Simulation summary

compound	space group	case	method	remark	cell volume per atom [Å3/atom]	lab value
RbKAuP	P2_1/m	-	PBEsol	-	28.7	-
HgSnZn2Te4	I-4	-	HSE12+SOC	-	34.2	-
MgSc3FeCo	I4/mmm	-	HISS	doubtful: the cells may be in different spin or electronic states, so their differences needn't come from the stated change	17.8	-
Zn5SSe4	R3m	-2.4% biaxial strain in the (11-20) plane	MACE-MPA-0+D3(BJ) (machine-learned potential)	-	21.5	-
Mn2FeAl3	P4/mmm	-	MACE-MPA-0 (machine-learned potential)	-	12.7	-
Ba3In2As2P2	C2	-	r2SCAN+D4	-	31.2	-
GeAs	I4mm	-	HISS	-	19.9	-
B1 strontium monoselenide	-	-1.2% biaxial strain parallel to (001)	r²SCAN	-	30.3	unstrained SrSe (Fm-3m): volume = 30.23 Å³/atom (diffraction)
Al5P2As3	I-4m2	-	PET-OMat-S (machine-learned potential)	-	22.4	-
CaSn2	Fd-3m	-	HSE06	-	28.9	-
WSTe	R3m	at 1.5 GPa	r2SCAN+rVV10	-	20.9	-
In2Al5As6P	R3m	-	LDA	-	23.4	-
Hf3Co2In3	P-62m	-	PBEsol	-	18.0	-
Hg3CdS4	P-43m	-	r²SCAN	-	25.9	-
Ag4TiTe4	I-42m	-4.5% biaxial strain parallel to (110)	GAM	-	31.2	-
Li3AgBr3I	Cm	-	r2SCAN+SOC	-	27.9	-